DFT results

compound, symmetry, case, method, remark, atomic volume [Å³/atom], experimental value
tetragonal GaBN2, No. 115, -, hybrid DFT (HSE06), -, 8, -
tetragonal NbFeNiGa, No. 119, -, hybrid DFT (HSE06), -, 13, -
monoclinic Ti3NbAl4, No. 12, -, r2SCAN+SOC, -, 16, -
rhombohedral InGa3TlSb5, No. 160, -, DFT-PBEsol, -, 31, -
C54 TiGe2, -, -, hybrid DFT (HSE06), -, 16, volume = 15.97 Å³/atom (diffraction)
rock-salt ZrN, -, +1.5% biaxial strain parallel to (111), r2SCAN+D3(BJ), -, 12, unstrained ZrN (Fm-3m): volume = 11.99 Å³/atom (diffraction)
Hf3TaN4, P-6m2, -, r2SCAN-L, -, 11, -
cubic TiRh4Pt, No. 216, -, DFT-PBEsol, -, 15, -
trigonal SnGe4Si, No. 156, -, DFT (r2SCAN), -, 24, -
triclinic HfS2Cl2, No. 2, -, HSE06+D3, -, 24, -
tetragonal MnCo5Sb, No. 123, -, DFT (r2SCAN), doubtful: it relaxed to a cell whose proportions differ from the given one's by over 8%, 14, -
orthorhombic LuRu2RhB2, No. 65, -, PET-OMat-S (machine-learned potential), -, 13, -
monoclinic Li3TaO4, No. 12, -, DFT (LDA), -, 9, Li3TaO4 (C2/c): volume = 9.39 Å³/atom (diffraction)
TiRuCN, Pmm2, -, TM, -, 10, -
Ru2Rh, R32, -, DFT-PBEsol, -, 13, -
tetragonal LaTaO4, No. 88, +1.2% biaxial strain parallel to (001), DFT-PBEsol, -, 14, unstrained LaTaO4 (Cmc21): volume = 13.61 Å³/atom (diffraction)
monoclinic Mg4SeTe3, No. 6, -, PBEsol+D3, -, 31, -
tetragonal GaAlN2, No. 129, -0.8% biaxial strain parallel to (001), DFT-PBEsol, -, 9, -
Tl2MnCl5Br, I4mm, -, MACE-MPA-0 (machine-learned potential), -, 28, -
cubic Au7Co, No. 225, -, MACE-MPA-0 (machine-learned potential), not the ground state, 17, -
tetragonal Cd4SSe2Te, No. 115, -, hybrid DFT (HSE06), -, 30, -
monoclinic Li2MgSnSe2Te2, No. 5, -, PBEsol+D3, -, 28, -
orthorhombic CaLaIrRuSn2, No. 25, -, optB88-vdW, -, 24, -
WPd3, I4/mmm, +2% uniaxial strain along [110], TM, -, 15, -